Compound & Space group & Theory & Volume [Å^3/atom] & experiment \\
\hline
infinite-layer SrCuO₂ & - & GGA-PBEsol & 13.0 & - \\
LiF & Fm-3m & DFT-LDA & 7.7 & volume = 8.17 Å³/atom (diffraction) \\